Computed values

According to DFT (PBEsol), HfZrAlN3 (I4mm) (remark: without LO-TO splitting) has a highest Γ-point phonon frequency of 650 1/cm.
According to r2SCAN meta-GGA, B2 InRh (remark: without LO-TO splitting) has a highest Γ-point phonon frequency of 175 1/cm.
At the DFT (PBEsol) level, kotulskite (PdTe) (P63/mmc) (remark: without LO-TO splitting) shows a highest Γ-point phonon frequency of 185 1/cm.
According to DFT (PBEsol), Al2GaP3 (P3m1, #156) (remark: without LO-TO splitting) has a highest Γ-point phonon frequency of 441 1/cm.
At the DFT (PBEsol) level, B4 MgSe (+2% biaxial strain parallel to (0001)) (remark: without LO-TO splitting) shows a highest Γ-point phonon frequency of 275 1/cm.
According to PET-OMAD-S (machine-learned potential), InCuSe2 (R-3m, #166) (remark: without LO-TO splitting) has a highest Γ-point phonon frequency of 322 1/cm. In the lab, InCuSe2 (I-42d) shows a highest zone-centre phonon of 212 cm⁻¹ (unpolarised far-infrared reflectivity).
At the DFT (PBEsol) level, NiYSb (F-43m, #216) (at a pressure of 3 GPa) (remark: without LO-TO splitting) shows a highest Γ-point phonon frequency of 213 1/cm.
According to DFT (PBEsol), AgY (Pm-3m, #221) (remark: without LO-TO splitting) has a highest Γ-point phonon frequency of 124 1/cm.